At the r²SCAN level, LaScCu₂O₄ (space group No. 164) (using the YScCu₂O₄ cell parameters) shows a calculated bandgap of 2.45 eV.
According to r²SCAN+SOC, InGeTe₂ (space group No. 166) (-0.5% strain applied along the [11̄00] axis) has a mean atomic volume of 28.3 Å^3/atom.
According to WC, B19 MoRh (-1.2% strain applied along the [010] axis) has a mean atomic volume of 14.3 Å^3/atom.
According to PBEsol, TaNi6Cd (space group P4/mmm) (remark: without LO-TO splitting) has an ω_max(Γ) of 261 cm-1.
According to r²SCAN, BaPdSiGe₂ (space group No. 107) has a density of states within about 0.2 eV of the Fermi energy of 0.378 states/eV per atom, a directionally averaged bare plasma frequency of 5.212 eV, an unscreened plasma energy in the basal plane of 5.660 eV, an ω_p ∥ c of 4.173 eV, an orientation-averaged ρλ product of 15.01 10⁻¹⁶ Ω m² and a product of resistivity and electron mean free path in the ab plane of 13.39 10⁻¹⁶ Ω m².
Experiment gives unstrained Nb2O5 (C2/m) a volume of 14.64 Å³/atom (diffraction). According to r²SCAN, R-Nb₂O₅ (-2% strain applied along the [010] axis) has a mean atomic volume of 13.9 Å^3/atom.
According to LDA, Ta₄GeSi₇ (space group No. 99) (remark: doubtful: it includes the strain energy of another functional's geometry) has a formation energy per atom of -0.45 eV per atom.
At the r²SCAN level, LuCuO₂ (space group No. 194) (-1.5% equibiaxial strain in (101̄0), other strain components zero) shows a lowest zone-centre optic mode frequency (negative when imaginary) of 19.43 cm-1, a mean clamped-ion dielectric constant of 4.880 and a directionally averaged long-wavelength refractive index of 2.209.
According to rVV10, BaSrMg₄Ag₆ (space group No. 191) (+4.5% equibiaxial strain in (101̄0), other strain components zero) has a calculated bandgap of 0.00 eV.
According to GFN1-xTB (tight binding), In₄AlGaN₆ (space group No. 6) (-1% strain applied along the [100] axis) has a strain energy E_s of 0.455 meV atom⁻¹ and a σ (uniaxial, tension positive) of -0.936 GPa.
At the HSE06 level, MoRu₃ (space group No. 194) shows a density of states within about 0.2 eV of the Fermi energy of 0.736 states/eV per atom.
As measured, unstrained MnCo2Sn (Fm-3m) has a saturation moment per atom of 1.27 μB (saturation magnetisation). At the PBEsol+SOC level, MnCo2Sn (space group Fm-3m) (-3% biaxial strain in the (001) plane) shows a magnetic moment of 1.25 μB/atom.
According to PBEsol on HSE06 bands with spin–orbit coupling, GeSi₂ (space group No. 156) (+1.2% strain applied along the [0001] axis) has a hole mobility along the stress direction at 300 K of 748.0 cm2/V·s.
According to r²SCAN, MgHfAu4Zn2 (space group P4/mmm) has a formation energy per atom of -0.42 eV per atom.
When unstrained ZnS (4H, P63mc) is measured, the band gap is 3.85 eV. At the HSE06 level, 4H-ZnS (+6.75% shear, axes [11̄00] and [112̄0]) shows a calculated bandgap of 3.24 eV.
At the PBEsol+DMFT level, NaMnSb (space group P4/nmm) shows a largest paramagnetic-state d-shell local moment at long times of 4.786 μ_B and a maximum short-time (τ = 0) d-shell moment of 4.809 μ_B.
According to HSE06, YSi₂ (space group No. 191) ([0001] axis strained by +1.6%, remaining dimensions unchanged) has a lowest zone-centre optic mode frequency (negative when imaginary) of 99.81 cm-1.
According to LDA, Pt₄Pd₃Au₅ (space group No. 8) (remark: doubtful: it includes the strain energy of another functional's geometry) has an enthalpy of mixing ΔH_mix from the P3̄m1 end members PtPd₂ and PtAu₂ of -16.54 meV atom⁻¹.
At the GFN1-xTB (tight binding) level, TiMoS₃Se (space group No. 156) (remark: doubtful: it relaxed to a cell whose proportions differ from the given one's by over 8%) shows an elastic tensor component C33 of 83.38 GPa, an elastic tensor component C44 of 1.53 GPa and a polycrystalline Poisson's ratio ν (Hill average) of 0.365.
According to MACE-MPA-0 (machine-learned potential), Au4Al2Sn3BiSb2 (space group I-42m) has a formation energy per atom of -0.11 eV per atom.
According to PET-OMAD-S (machine-learned potential), Mg₂GeSe₄ (space group No. 227) (external pressure of 1.5 GPa) (remark: without LO-TO splitting) has an ω_max(Γ) of 302 cm-1.
At the r²SCAN level, AuPbAs (space group R3m) shows a formation energy per atom of 0.14 eV per atom.
At the PET-OMat-S (machine-learned potential) level, Na8SeS3 (space group Pm-3m) shows a mean atomic volume of 24.4 Å^3/atom.
At the SOGGA level, Ba₂Mg₂Al (space group No. 12) shows a calculated bandgap of 0.00 eV.